DFT results

With PBE, we obtain for PbGe (#216) a volume per atom of 33.5 Å^3/atom. Calculations on Ni<sub>4</sub>GeSi<sub>3</sub> (#146) ((0001) biaxial strain, ε = -2.4%) with PET-OMat-S (machine-learned potential) yield a volume per atom of 11.7 Å^3/atom. Calculations on Sc<sub>2</sub>InAlN<sub>4</sub> (#47) with PBEsol yield a volume per atom of 10.9 Å^3/atom. Calculations on Hg<sub>5</sub>S<sub>4</sub>Te (#119) with PBEsol yield a volume per atom of 27.2 Å^3/atom. Calculations on LaSO (#64) (-1.5% strain applied along the [100] axis) with r2SCAN yield a volume per atom of 19.4 Å^3/atom. Experimentally, unstrained LaSO (Cmce) has a volume of 19.43 Å³/atom (diffraction). Calculations on ScTaB<sub>4</sub> (#47) ((001) biaxial strain, ε = -0.5%) with PET-OMAD-S (machine-learned potential) yield a volume per atom of 9.1 Å^3/atom. Calculations on ZrSiO<sub>4</sub> (zirconium silicate) (#216) with SevenNet-0 (machine-learned potential) yield a volume per atom of 24.0 Å^3/atom. In experiments on ZrSiO4 (I41/amd), the volume is 10.90 Å³/atom (diffraction). Calculations on bismuth-IV with PBEsol yield a volume per atom of 30.9 Å^3/atom. As measured, Bi (R-3m) has a volume of 35.39 Å³/atom (diffraction). With PBEsol, we obtain for Al<sub>2</sub>SbP (#160) a volume per atom of 24.6 Å^3/atom. With PBEsol, we obtain for BaPbO<sub>3</sub> (barium metaplumbate) (#74) (+1% strain applied along the [100] axis) a volume per atom of 15.8 Å^3/atom. Experimentally, unstrained BaPbO3 (Imma) has a volume of 15.44 Å³/atom (diffraction). Calculations on Ag<sub>2</sub>Nb<sub>3</sub>S<sub>6</sub>Te (#38) ((001) biaxial strain, ε = -3%) with PET-OMAD-S (machine-learned potential) yield a volume per atom of 18.4 Å^3/atom. Calculations on MnFe<sub>4</sub>Co<sub>3</sub> (#35) ((001) biaxial strain, ε = +1.5%) with PBE yield a volume per atom of 11.6 Å^3/atom.